First-principles data

Calculations on hexagonal YCu<sub>2</sub>Si [P6<sub>3</sub>/mmc, no. 194] with OFR2 yield a N(E) within ~0.2 eV of E<sub>F</sub> of 0.493 states/eV per atom.
Calculations on trigonal SrZrCu<sub>2</sub>Zn<sub>2</sub> [P-3m1, no. 164] with GAM yield a N(E) within ~0.2 eV of E<sub>F</sub> of 0.679 states/eV per atom.
Calculations on cubic LiRh<sub>2</sub>In [Fm-3m, no. 225] with vdW-DF-cx (remark: without LO-TO splitting) yield a highest-frequency Γ mode without LO–TO splitting of 372 cm⁻¹.
With HSE, we obtain for rhombohedral La<sub>2</sub>Au [R-3m, no. 166] a N(E) within ~0.2 eV of E<sub>F</sub> of 1.346 states/eV per atom and a Fermi velocity averaged over the Fermi surface of 2.936 10⁵ m/s.
Calculations on zircon-type LuPO<sub>4</sub> [I4<sub>1</sub>/amd, no. 141] (external pressure of 16 GPa) with DD-RSH-CAM+SOC yield a theoretical minimum direct band gap of 10.86 eV. Measurements on LuPO4 (I41/amd) at ambient pressure find a band gap of 8.3 eV.
With PET-OMat-S (machine-learned potential), we obtain for tetragonal Gd<sub>2</sub>AsN [P4/mmm, no. 123] a Hill shear modulus of 58.76 GPa, a VRH-averaged elastic modulus E of 144.5 GPa, a single-crystal elastic constant C11 of 168.6 GPa, a single-crystal elastic constant C12 of 66.58 GPa, a single-crystal elastic constant C13 of 31.76 GPa and a single-crystal elastic constant C33 of 204.8 GPa.
With GGA-PBEsol, we obtain for trigonal TiPt<sub>2</sub>Se<sub>4</sub>Te<sub>2</sub> [P-3m1, no. 164] (+1% strain applied along the [11-20] axis) a net magnetic moment μ of 0.03 Bohr magnetons per atom.
Calculations on tetragonal TiNb<sub>2</sub>Cr [P4/mmm, no. 123] (in the TiV<sub>2</sub>Cr lattice) with MACE-MPA-0 (machine-learned potential) yield a lowest optical phonon frequency at Γ (imaginary shown as negative) of 146.1 cm⁻¹.
With HSE, we obtain for trigonal Cu<sub>2</sub>HfP<sub>2</sub> [P-3m1, no. 164] (remark: without LO-TO splitting) a highest-frequency Γ mode without LO–TO splitting of 351 cm⁻¹.
With r²SCAN, we obtain for orthorhombic RhB [Immm, no. 71] a λ<sub>e</sub>-ph of 0.664 and an electron mean free path λ (300 K) of 4.494 nm.
With TASK, we obtain for wolframite-type MgWO<sub>4</sub> a theoretical band gap of 4.28 eV. Experiment gives it a band gap of 4.95 eV (77 K, excitation threshold of thermally stimulated luminescence).
Calculations on InBiS2 [C2/m] (at 2 GPa) with GGA-PBEsol yield a distance from S to its farthest first-shell neighbor of 2.738 angstrom and a ΔV/V<sub>0</sub> of -3.478 %.
Calculations on rhombohedral ScNbC<sub>2</sub> [R-3m, no. 166] with GGA-PBEsol (remark: without LO-TO splitting) yield a highest-frequency Γ mode without LO–TO splitting of 696 cm⁻¹.
With r²SCAN, we obtain for CaZn2In [Fm-3m] a ΔH<sub>f</sub> of -0.26 eV per atom.
Calculations on B1 YSb with DFT-LDA yield a K<sub>0</sub> of 69 GPa. As measured, YSb (Fm-3m) has a bulk modulus of 58 GPa.
Calculations on SnGe2Si2 [Imm2] with DFT-LDA yield a volume per atom of 22.9 Å³/atom.